## tetragonal tantalum tetratelluride (TaTe4) (P4/mcc)
r²SCAN results
C44: 15.12 GPa
ν_VRH: 0.243
polycrystalline longitudinal sound velocity: 3.035 km/s
transverse sound velocity vt of the polycrystalline aggregate: 1.768 km/s
elastic Debye temperature θD: 187.8 K

## rhombohedral ordered Cd0.125Hg0.375Zn0.5Se (R3m)
PBE results
remark: doubtful
C44: 16.85 GPa
ν_VRH: 0.334
polycrystalline longitudinal sound velocity: 3.401 km/s
transverse sound velocity vt of the polycrystalline aggregate: 1.697 km/s
elastic Debye temperature θD: 189.3 K

## Y2Ni2BiSb (R3m)
PET-OMat-S (machine-learned potential) results
C44: 60.32 GPa

## trigonal ordered Cd0.25Zn0.75S0.5Se0.5 (P3m1)
PET-OMat-S+D3(BJ) (machine-learned potential) results
C44: 21.00 GPa

## rhombohedral GaAlO3 (R32)
r²SCAN results
C44: 113.0 GPa
ν_VRH: 0.277
polycrystalline longitudinal sound velocity: 8.885 km/s
transverse sound velocity vt of the polycrystalline aggregate: 4.937 km/s
elastic Debye temperature θD: 785.1 K

## trigonal ordered Sn0.5Si1.5GeC (P3m1)
PET-OMat-S (machine-learned potential) results
C44: 20.39 GPa

## Ga4Al4N4AsP3 (R3m)
MACE-MPA-0 (machine-learned potential) results
C44: 36.86 GPa
highest Γ-point phonon frequency of the simulation cell: 601.3 cm-1
E_mix (ref. GaAlNP and GaAlNAs, both R3m): 3.645 meV per atom

## cubic cobalt (Co) (Fm-3m)
optB88-vdW results
C44: 137.1 GPa
maximum local spin moment: 1.608 μB
ν_VRH: 0.300
polycrystalline longitudinal sound velocity: 6.100 km/s
transverse sound velocity vt of the polycrystalline aggregate: 3.260 km/s
elastic Debye temperature θD: 491.2 K
measured: C44 92 GPa (298 K), Poisson's ratio 0.337 (β (fcc), 298 K), Debye temperature 410 K (cubic); Co (cubic close-packed (fcc), nanocrystalline, Fm-3m): ordered moment 1.8 μB (film, 21.6 nm, for Co, 300 K, SQUID magnetometry); Co (fcc + hcp): longitudinal speed of sound 5.749 km/s (polycrystal, cast, mixed 33% fcc and 67% hcp), transverse speed of sound 2.98 km/s (polycrystal, cast, mixed 33% fcc and 67% hcp)